Calculated properties

Within DFT-PBE, monoclinic lithium hafnate (Li2HfO3) in C2/c is found to have a mean atomic volume of 10.2 Å³/atom.
tetragonal MnFe4Co5 in P4/mmm was studied in DFT (r2SCAN), where its mean atomic volume equals 11.5 Å³/atom.
BeAl2O4 in Fd-3m was studied in DFT (r2SCAN), where its mean atomic volume equals 8.1 Å³/atom. Experiment gives BeAl2O4 (Pnma) a volume of 8.16 Å³/atom (diffraction).
LaMn2Si2 in I4/mmm was studied in DFT-PBE, where its mean atomic volume equals 17.1 Å³/atom. As measured, it has a volume of 17.96 Å³/atom (diffraction).
cubic BaFeO3 in Pm-3m was studied in DFT (r2SCAN), where its mean atomic volume equals 12.2 Å³/atom. As measured, BaFeO3 (R3m) has a volume of 13.08 Å³/atom (293 K, diffraction).
Within DFT (r2SCAN), rhombohedral Co7Si3 in R-3m is found to have a mean atomic volume of 10.6 Å³/atom.
Within DFT (r2SCAN), tetragonal Mn2Ni2CuGa in I4mm is found to have a mean atomic volume of 12.4 Å³/atom.
Within r²SCAN+U, RbFeF3 in Cmmm is found to have a mean atomic volume of 14.5 Å³/atom.
Within r²SCAN+U, 2H-CuFeO2 in P63/mmc is found to have a mean atomic volume of 11.4 Å³/atom. As measured, it has a volume of 11.42 Å³/atom (diffraction).
Within DFT (r2SCAN), tetragonal MnNiAl in I4mm is found to have a mean atomic volume of 12.9 Å³/atom.
Within r²SCAN+U, monoclinic CoFe3O6 in C2 is found to have a mean atomic volume of 10.0 Å³/atom.
Within r²SCAN+U, rhombohedral CrWO3 in R-3 is found to have a mean atomic volume of 10.2 Å³/atom.